First-principles data

According to r²SCAN, LiNbF6 (R-3) (remark: without LO-TO splitting) has a highest phonon wavenumber at q = 0 (without LO–TO splitting) of 686 cm⁻¹. According to r²SCAN, Sr2Ti7O16 (R-3) (remark: without LO-TO splitting) has a highest phonon wavenumber at q = 0 (without LO–TO splitting) of 788 cm⁻¹. According to r²SCAN, TlBa2CuHgO5 (I4mm) (remark: has imaginary modes; without LO-TO splitting) has a highest phonon wavenumber at q = 0 (without LO–TO splitting) of 614 cm⁻¹. According to r²SCAN, rock-salt NaCl (Fm-3m) (remark: without LO-TO splitting) has a highest phonon wavenumber at q = 0 (without LO–TO splitting) of 174 cm⁻¹. Measurements on NaCl (Fm-3m) find a highest zone-centre phonon of 164 cm⁻¹ (film, far-infrared transmission). According to r2SCAN+rVV10, EuMg2Bi2 (P-3m1) (remark: without LO-TO splitting) has a highest phonon wavenumber at q = 0 (without LO–TO splitting) of 222 cm⁻¹. At the r²SCAN level, Sr2P2O7 (C2/m) (remark: has imaginary modes; without LO-TO splitting) shows a highest phonon wavenumber at q = 0 (without LO–TO splitting) of 1100 cm⁻¹. At the r²SCAN level, Sr2Ag2NiO2Se2 (I4/mmm) (remark: has imaginary modes; without LO-TO splitting) shows a highest phonon wavenumber at q = 0 (without LO–TO splitting) of 445 cm⁻¹. According to r²SCAN, KCu2VSe4 (Ama2) (remark: without LO-TO splitting) has a highest phonon wavenumber at q = 0 (without LO–TO splitting) of 379 cm⁻¹. According to r2SCAN+rVV10, AgVP2S6 (P2/c) (remark: without LO-TO splitting) has a highest phonon wavenumber at q = 0 (without LO–TO splitting) of 653 cm⁻¹. According to r2SCAN+U, Rb2KMoF6 (Fm-3m) (remark: has imaginary modes; without LO-TO splitting) has a highest phonon wavenumber at q = 0 (without LO–TO splitting) of 546 cm⁻¹. According to r²SCAN, CaZn (Cmcm) (remark: without LO-TO splitting) has a highest phonon wavenumber at q = 0 (without LO–TO splitting) of 184 cm⁻¹. At the r²SCAN level, TlPdF3 (Pm-3m) (remark: without LO-TO splitting) shows a highest phonon wavenumber at q = 0 (without LO–TO splitting) of 430 cm⁻¹.